Simulation summary

Crystal  Symmetry  System  Functional  ΔE_f [eV/atom]  experiment
AgAl2  Cmcm  -  r2SCAN  0.10  -
CuTa2Se4  Pm  -  PBE  -0.68  -
LiCoO2  P6_3mc  without spin polarization  r²SCAN+U  -1.64  LiCoO2 (R-3m): formation enthalpy -679.6 kJ/mol (powder, 300 K)
molybdomenite (PbSeO3)  -  -  HSE06  -0.99  formation enthalpy -127.3 kcal/mol (298 K)
K2Pd3O4  Fmmm  -  r2SCAN  -0.88  -
Pb2InTaO6  R3  -  r2SCAN  -2.08  -
CaSiF6  R-3  -  r2SCAN  -3.78  CaSiF6 (tetragonal): formation enthalpy -2824 kJ/mol, or -3.659 eV/atom (298.15 K)
La2NiN2  I4/mmm  -  r2SCAN  -1.25  -
LiScRh2  Fm-3m  -  r2SCAN  -0.61  -
MgGeAs  Imm2  -  PBEsol  -0.12  -
LiBaYTe3  Cmcm  -  r2SCAN  -1.75  -
Li3CaC2  P-1  -  r2SCAN  -0.04  -